Formula; Space group; Method; Remark; Volume [Å³/atom]; lab value
C-type Gd2O3; -; vdW-DF3-opt2; -; 15.7; volume 15.70 Å³/atom (diffraction)
In1 P1 S4; I-4; r²SCAN; -; 25.0; volume 23.87 Å³/atom (diffraction)
Na3Si17 (sodium silicide); Fd-3m; LAK; -; 20.0; -
L12 TmIn3; -; r²SCAN; -; 23.9; volume 23.53 Å³/atom (diffraction)
B3 N1 O10 Pb3; Pnma; BLYP; it relaxed far from the starting structure; 15.4; volume 13.46 Å³/atom (293 K, diffraction)
rocksalt LaS; -; SCAN; -; 25.4; volume 24.24 Å³/atom (diffraction)
TaCl5; C2/m; GGA-PBEsol; -; 29.7; volume 26.38 Å³/atom (193 K, diffraction)
Ta5Ge3; I4/mcm; GGA-PBE; -; 16.8; -
TlAgTe2; I-4m2; BLYP; -; 34.4; volume 29.23 Å³/atom (diffraction)
1T-VCl2; -; r2SCAN-L; -; 22.0; -
pyrochlore Y2Ti2O7; -; r²SCAN; -; 11.7; volume 11.70 Å³/atom (293 K, diffraction)
GaBr3 (gallium bromide); P21/c; GGA-PBE; -; 44.2; volume 32.76 Å³/atom (diffraction)
pyrochlore Nd2Zr2O7; -; vdW-DF-cx; -; 13.8; volume 13.86 Å³/atom (diffraction)
Y2Fe14B (yttrium iron boride); P42/mnm; PBE+D3; -; 12.9; volume 13.54 Å³/atom (diffraction)
CsCl-type CsI; -; vdW-DF-cx; -; 46.0; volume 47.62 Å³/atom (diffraction)
In4Se3 (indium selenide); Pnnm; MS2; -; 27.5; -
rocksalt UO; -; BEEF-vdW; -; 14.8; volume 14.89 Å³/atom (diffraction)
Cd1 Ge2 Na2 S6; Cc; HSE; -; 24.8; volume 23.99 Å³/atom (296 K, diffraction)
C40 NbSi2; P6222; r2SCAN+rVV10; -; 14.5; volume 14.60 Å³/atom (diffraction)
fluorite-type LaH2; -; revPBE; -; 15.4; volume 15.09 Å³/atom (diffraction)
Na1 O10 Te4 Y1; P42/nbc; HSEsol; -; 16.4; volume 16.82 Å³/atom (298 K, diffraction)
D022 NbAl3; -; r2SCAN0; -; 15.6; -
RbInS2; C2/c; LAK; -; 30.5; volume 29.33 Å³/atom (diffraction)
Li2WO3(TeO3); P21/c; LAK; -; 12.6; volume 12.21 Å³/atom (293 K, diffraction)